Simulation summary

DFT (PBE) run on GeSnO3 (space group Amm2) finished: volume = 13.9 Å³ per atom
rigid-ion Morse (force field) run on cubic barium metatitanate finished: volume = 12.8 Å³ per atom; vs experiment: volume = 12.86 Å³/atom (diffraction)
rev-vdW-DF2 run on WMoS4 (space group P-6m2), at 4.5 GPa finished: volume = 16.7 Å³ per atom
PBE+D3(BJ) run on NbW3S8 (space group P63/mmc) finished: density = 7.072 g/cm³, mean distance to the nearest neighbour = 2.412 Å, lattice constant a = 6.395 Å, lattice constant c = 11.95 Å
DFT-LDA run on AlTaO4 (space group P-4m2) finished: lattice constant a = 3.366 Å, lattice constant c = 5.050 Å, density = 7.891 g/cm³, mean distance to the nearest neighbour = 1.902 Å; vs experiment: AlTaO4 (alumotantite, Pbcn): density = 7.47 g/cm³
PET-OMAD-S (machine-learned potential) run on Rb2InCuCl6 (space group Fm-3m) finished: volume = 25.0 Å³ per atom
PET-OMat-S (machine-learned potential) run on GaBNSb (space group P3m1), +1.8% shear strain between [11-20] and [1-100] finished: energy relative to the unstrained cell = 0.872 meV/atom, shear stress = 1.050 GPa
GW (G0W0@PBEsol) run on MgZnO2 (space group P3m1), +3% uniaxial strain along [0001] finished: calculated smallest direct gap = 3.489 eV; vs experiment: MgZnO2 (alloy, P63mc): band gap = 4.5 eV (film)
PET-OMAD-S (machine-learned potential) run on Lu4IrAuAg2 (space group R-3m) finished: formation energy = -0.65 eV per atom
DFT (PBEsol) run on LaYPt4Ga4 (space group P4mm), at 4 GPa finished: calculated band gap = 0.00 eV
DFT (PBEsol) run on Cs2CdSnBr5Cl (space group Amm2) finished: longest distance from Cl to its first shell of neighbours = 2.730 Å
DFT-LDA run on InS (indium(II) sulfide), isolated sheet, on the lattice of InSe finished: calculated smallest direct gap = 1.369 eV
r2SCAN meta-GGA run on CaCuAlSb2 (space group P3m1), +0.75% biaxial strain in the (0001) plane finished: density of states within about 0.2 eV of the Fermi level = 0.063 states/eV per atom
PET-OMAD-S+D3(BJ) (machine-learned potential) run on cubic TiS2 (space group Fd-3m), +1.5% biaxial strain in the (001) plane (remark: without LO-TO splitting) finished: highest zone-center phonon = 382 cm⁻¹
DFT (PBE) run on GaOCl, sheet finished: calculated band gap = 1.27 eV
PET-OMat-S (machine-learned potential) run on ordered Ta0.4Nb0.6N (space group R-3m), at 10 GPa finished: volume = 10.6 Å³ per atom